Simulation summary

Task: estimate the DD-r2SCANH with spin-orbit coupling result for RhSiSe (Pbca).
Answer: theoretical band gap 1.0 eV

Q: What does r2SCAN+rVV10 give for PbSn₃O₈ (P2)?
A: The theoretical band gap is 1.2 eV.

Task: estimate the DFT-HSE06 result for Pb4Te2SeS (R-3m).
Answer: theoretical band gap 0.9 eV

Q: What does r2SCANh give for SrHg₃Ti₄O₁₂ (R3)?
A: The theoretical band gap is 3.2 eV.

Experimentally, InAs (zinc blende, F-43m) has a band gap of 0.42 eV.
Task: estimate the r2SCAN+rVV10 result for InAs (Pbam).
Answer: theoretical band gap 0.2 eV

Q: What does DFT-r2SCAN give for SrAg₂SiSe₄ (I4̄2m)?
A: The theoretical band gap is 0.5 eV.

In the lab, CdTe (F-43m) shows a band gap of 1.45 eV (bulk).
Q: What does G0W0 with spin-orbit coupling give for cinnabar CdTe (P3₁21)?
A: The theoretical band gap is 1.1 eV.

Task: estimate the DFT-r2SCAN result for TiMo₂C₂ (P3̄m1).
Answer: theoretical band gap 0.0 eV

Task: estimate the HSE06 with spin-orbit coupling result for TlPbF₃ (Pm3̄m).
Answer: theoretical band gap 1.9 eV

Task: estimate the DFT-r2SCAN result for LiAlSiTe₄ (Pm).
Answer: theoretical band gap 0.3 eV

Q: What does DFT-r2SCAN give for Ga₂GeO₅ (Pnma)?
A: The theoretical band gap is 3.2 eV.

Q: What does DFT-r2SCAN give for TiCoPo (F4̄3m)?
A: The theoretical band gap is 0.0 eV.

Task: estimate the DFT-HSE06 result for TiNbVO₆ (P2₁).
Answer: theoretical band gap 2.2 eV

Task: estimate the DFT-HSE06 result for BeCd₂ZnAs₈ (P1).
Answer: theoretical band gap 1.4 eV

Q: What does DFT-HSE06 give for AuAsTe (C2/c)?
A: The theoretical band gap is 0.6 eV.

Task: estimate the DFT-HSE06 result for Bi₂Se₂Cl₇ (P4/n).
Answer: theoretical band gap 2.2 eV

Q: What does DFT-HSE06 give for Be₂(BO₃)(OH)·H₂O (P1)?
A: The theoretical band gap is 7.4 eV.

Task: estimate the DFT-HSE06 result for PtI₂ (Im3̄m).
Answer: theoretical band gap 0.8 eV

Measurements on KIO3 (P1) find an optical gap of 4.02 eV (single crystal, 298 K, optical absorption edge).
Q: What does G0W0 with spin-orbit coupling give for KIO₃ (R3c)?
A: The theoretical band gap is 5.0 eV.

Q: What does DFT-HSE06 give for HgCd₃As₂Br₂ (Pmma)?
A: The theoretical band gap is 1.8 eV.

Task: estimate the DFT-r2SCAN result for Ca₂La₂Ag₂Se₃S₃ (Pmn2₁).
Answer: theoretical band gap 1.7 eV

Task: estimate the DFT-HSE06 result for Zr₄O₅N₂ (Aea2).
Answer: theoretical band gap 3.8 eV

Task: estimate the DFT-r2SCAN result for LiSiS (P3̄m1).
Answer: theoretical band gap 1.1 eV

Q: What does DFT-HSE06 give for ZrSnTe₃ (Fddd)?
A: The theoretical band gap is 1.0 eV.